crystal, space group, system, experiment, functional, remark, result
Al1 Co1 Ti1, "I4mm, no. 107", -, -, BEEF-vdW, -, electronic density of states near the Fermi level (within about 0.2 eV) 0.972 states/eV per atom; average electron speed at the Fermi level 2.231 10⁵ m/s
Al6 Au3 Co1, "P3m1, no. 156", -, -, HSE06 hybrid DFT, -, calculated bandgap energy 0.00 eV
MnFe2PtNi2, P4mm, "(110) surface, 3.7 Å film", -, r2SCAN meta-GGA, not the ground state, electronic density of states near the Fermi level (within about 0.2 eV) 0.775 states/eV per atom; largest atomic spin magnetic moment 4.075 Bohr magnetons
Co1 Nb2(1 0 1) slab, "I4/mcm, no. 140", 9.6-Å-thick slab, -, DFT-LDA, -, work function 4.34 eV
Ag1 Co2 Ni1, "I4/mmm, no. 139", -, -, DFT (PBEsol), -, electronic density of states near the Fermi level (within about 0.4 eV) 1.284 states/eV per atom; degree of spin polarisation around EF -74.23 %; largest atomic spin magnetic moment 1.745 Bohr magnetons
N1 Ta2(11-20) slab, "P-31m, no. 162", 10.5-Å-thick slab, -, N12, doubtful: it includes the strain energy of another functional's geometry, E_surf 3.53 J/m2
rock-salt ScSe, Fm-3m, "I substituting for Se, 1 in 16", -, BEEF-vdW, -, electronic density of states near the Fermi level (within about 0.4 eV) 0.710 states/eV per atom
YIr3B2, P6/mmm, -, -, HSE06 hybrid DFT, -, C33 337.4 GPa; C44 153.2 GPa; νH 0.280; polycrystalline longitudinal elastic wave velocity vl 5.635 km s⁻¹; transverse elastic wave velocity in the polycrystal 3.118 km s⁻¹; Debye temperature from elastic constants 437.6 K
CdSe, Fm-3m, "Li substituting for Cd, 6.25% Li", -, BEEF-vdW, -, calculated HOMO-LUMO energy gap ΔEHL 0.000 eV
Ge1 Pt1 Rh1(1 1 0) slab, "F-43m, no. 216", 10.1-Å-thick slab, -, HSE06 hybrid DFT, -, electronic density of states near the Fermi level (within about 0.2 eV) 0.334 states/eV per atom
Ga1 Ge1 Sb1, "P-3m1, no. 164", "neutral vacancy on the germanium sublattice (V_Ge), cell size N_atoms = 24", -, HSE06 hybrid DFT, -, electronic density of states near the Fermi level (within about 0.4 eV) 0.196 states/eV per atom
Sc4 Zr1(1 1 0) slab, "I4/m, no. 87", 15.2-Å-thick slab, -, HISS, -, electronic density of states near the Fermi level (within about 0.2 eV) 0.821 states/eV per atom
B4 P3 Sb1, "Amm2, no. 38", "neutral vacancy on the phosphorus sublattice (V_P) (site 1 of 2), cell size N_atoms = 64", -, DFT (PBEsol), doubtful, M_tot per cell 0.451 Bohr magnetons; largest atomic spin magnetic moment 0.060 Bohr magnetons
Cu1 Mg1 P1, "P6_3/mmc, no. 194", -, -, r2SCAN meta-GGA, -, electronic density of states near the Fermi level (within about 0.4 eV) 0.088 states/eV per atom
Bi2 Hf3 V1 Zr3, "P31m, no. 157", "titanium on the zirconium site (Ti_Zr), 1/9 substitution", -, r2SCAN meta-GGA, -, length of lattice vector a 7.791 Å; unit-cell edge length c 3.795 Å; average of the 13 shortest interatomic distances from the doping site 3.275 Å; atomic volume change ΔΩ/Ω0 -0.660 %
Hf1 Si1 Ta1, "I4/mmm, no. 139", -, -, r2SCAN meta-GGA, -, electronic density of states near the Fermi level (within about 0.2 eV) 0.389 states/eV per atom
Cu7 Ga1 Si2(1 0 0) slab, "I4/mmm, no. 139", 4.0-Å-thick slab, -, DFT-LDA, -, electronic density of states near the Fermi level (within about 0.2 eV) 0.316 states/eV per atom
Cd4 Te5 Zn1, "Cm, no. 8", -, "Cd4 Te5 Zn1 (alloy, F-43m): band gap = 1.57 eV (300 K, optical transmission cut-on)", HSE06 hybrid DFT, -, calculated largest Eg near the Fermi energy 1.585 eV; calculated HOMO-LUMO energy gap ΔEHL 1.585 eV
Fe2HfSi2, Pbcm, "(010) surface, 6.9 Å film", -, DFT (PBEsol), doubtful, work function 4.23 eV
CdHg6SeS6, Imm2, -, -, HSE06 hybrid DFT, -, CBM effective mass 0.05 mₑ
C1 Co4 Ga2 Mn2, "I4/mmm, no. 139", -, -, r2SCAN meta-GGA, doubtful: it relaxed to a cell whose proportions differ from the given one's by over 8%, bulk modulus B 199 GPa
Pb5 Se8 Sn1, "C2/m, no. 12", -, -, rVV10, -, D_calc 6.892 g cm⁻³; average distance from each atom to its closest neighbor 2.881 Å; length of lattice vector a 26.03 Å; unit cell dimension b 4.494 Å; unit-cell edge length c 7.593 Å; β angle of the conventional unit cell 104.2 degrees
Cs3 Se2 Te2, "P-1, no. 2", -, -, DFT (PBEsol), -, ΔEf -0.78 eV per atom
rhombohedral In2O3, -, -, In2O3 (Ia-3): refractive index = 1.95 (at 1250 nm), TM, -, strong optical absorption onset E_onset at 10 μm⁻¹ 2.897 eV; reflectivity R(λ = 589 nm) 16.74 %; 589 nm refractive index 2.361; optical constant k at λ = 589 nm 0.218; 193 nm refractive index 2.118; optical constant k at λ = 193 nm 0.963